Crystal & Symmetry & System & Theory & Remark & Result & measured \\
\hline
ordered PtSe0.5S0.5 & Fmmm & - & RPA@r2SCAN & - & E_mix (ref. PtS and PtSe, both P42/mmc) 13.70 meV/atom & - \\
Pd2ZrO6 & P-31m & under uniaxial strain of +1% in the [1-100] direction & r2SCAN meta-GGA & - & energy difference ΔE with respect to the unstrained lattice 0.771 meV/atom; uniaxial stress (+ tensile, − compressive) 2.201 GPa & - \\
Ga2Al2As3P & Cmm2 & - & PET-OMAD-S (machine-learned potential) & - & bulk modulus B 69 GPa & - \\
TiCu2Ag & I-4m2 & - & DFT-LDA & - & formation enthalpy 0.04 eV atom⁻¹ & - \\
Y2ScInN4 & P4/mmm & -0.5% biaxial strain in the (001) plane & r2SCAN meta-GGA & - & wavenumber of the lowest-lying optical phonon at the Brillouin zone centre (negative if imaginary) -151.9 1/cm & - \\
CuNi & R-3m & - & DFT (PBEsol) & without LO-TO splitting & highest phonon wavenumber at q = 0 (without LO–TO splitting) 293 1/cm & - \\
Pb2Ge2STe3 & R3m & - & MACE-MPA-0 (machine-learned potential) & without LO-TO splitting & highest phonon wavenumber at q = 0 (without LO–TO splitting) 209 1/cm & - \\
AuYGe & P63mc & - & r2SCAN meta-GGA & - & V/N 20.9 Å3/atom & volume = 20.52 Å³/atom (diffraction) \\
Rh5Mg & P-62m & - & r2SCAN meta-GGA & - & electronic density of states near the Fermi level (within about 0.2 eV) 1.148 states/eV per atom; ħω_p (directional average) 3.392 eV; free-carrier plasma energy in the ab plane 3.266 eV; free-carrier plasma energy in the c direction 3.631 eV; directionally averaged resistivity–mean free path product 14.22 10⁻¹⁶ Ω m²; (ρλ)_ab 15.11 10⁻¹⁶ Ω m² & - \\
Al2Ga2As3Sb & C2 & (001)-plane biaxial strain: -3% & r2SCAN meta-GGA & - & energy difference ΔE with respect to the unstrained lattice 18.87 meV/atom; mean in-plane normal stress in the tension-positive convention -4.263 GPa & - \\
AgTaHf & P4/nmm & - & r2SCAN meta-GGA & - & V/N 18.8 Å3/atom & - \\
Ge2SSe & I-42d & - & HSE06 hybrid DFT & - & theoretical band-gap energy 0.00 eV & Ge2SSe (alloy, Pnma): band gap = 1.28 eV (optical absorption) \\